{"formula": "Ti3MoN2", "sg": "Imm2, orthorhombic", "case": "(010) surface plane, 8.4 Å thick film", "xc": "PBE", "work function Φ [eV]": 3.6}
{"formula": "CrI2", "sg": "Cmc21", "case": "sheet, 2 layers", "xc": "LDA", "remark": "doubtful", "work function Φ [eV]": 4.2}
{"formula": "Ca2N", "sg": "R-3m, rhombohedral", "case": "(11-20) surface plane, 3.6 Å thick film", "xc": "r2SCAN", "remark": "doubtful", "work function Φ [eV]": 2.0, "experimental value": "Ca2N (R-3m): work function = 3.5 eV (photoemission)"}
{"formula": "tetragonal rutile VO2", "case": "(100) surface plane, 9.1 Å thick film", "xc": "LDA", "work function Φ [eV]": 5.8, "experimental value": "VO2 (P21/c): work function = 4.81 eV"}
{"formula": "AlCu", "sg": "R-3m", "case": "(11-20) surface, 7.0 Å film", "xc": "LDA", "work function Φ [eV]": 4.7}
{"formula": "RhCo", "sg": "R-3m", "case": "(11-20) surface, 5.2 Å film", "xc": "r2SCAN", "work function Φ [eV]": 4.4}
{"formula": "Ti3Al", "sg": "P63/mmc, hexagonal", "case": "(0001) surface plane, 6.9 Å thick film", "xc": "PBEsol", "work function Φ [eV]": 4.3}
{"formula": "NbMoCr2N2", "sg": "P4mm, tetragonal", "case": "(110) surface plane, 6.4 Å thick film", "xc": "PBE", "remark": "doubtful", "work function Φ [eV]": 4.0}
{"formula": "LuLa", "sg": "P-6m2, hexagonal", "case": "(11-20) surface plane, 7.1 Å thick film", "xc": "PBEsol", "work function Φ [eV]": 2.9}
{"formula": "FeTaSe4", "sg": "Cm, monoclinic", "case": "2D sheet, 4L", "xc": "PBE+D3(BJ)", "remark": "doubtful", "work function Φ [eV]": 4.7}
{"formula": "ThHg2", "sg": "P63/mmc, hexagonal", "case": "(11-20) surface plane, 4.8 Å thick film", "xc": "PBEsol", "work function Φ [eV]": 4.1}
{"formula": "bcc Li", "case": "(110) surface plane, 7.3 Å thick film", "xc": "PBE+D3(BJ)", "work function Φ [eV]": 3.6, "experimental value": "Li (Im-3m): work function = 2.9 eV"}
{"formula": "NbTaC2", "sg": "P4/mmm, tetragonal", "case": "(110) surface plane, 9.0 Å thick film", "xc": "PBEsol", "work function Φ [eV]": 3.5}
{"formula": "FeNiB2", "sg": "Pmc21", "case": "(010) surface, 7.8 Å film", "xc": "r2SCAN", "remark": "doubtful", "work function Φ [eV]": 5.0}
{"formula": "Cu2As", "sg": "P4/nmm, tetragonal", "case": "(100) surface plane, 9.4 Å thick film", "xc": "PBE", "work function Φ [eV]": 4.8}
{"formula": "CoAgAs2", "sg": "P-3m1, trigonal", "case": "(11-20) surface plane, 5.7 Å thick film", "xc": "LDA", "work function Φ [eV]": 5.0}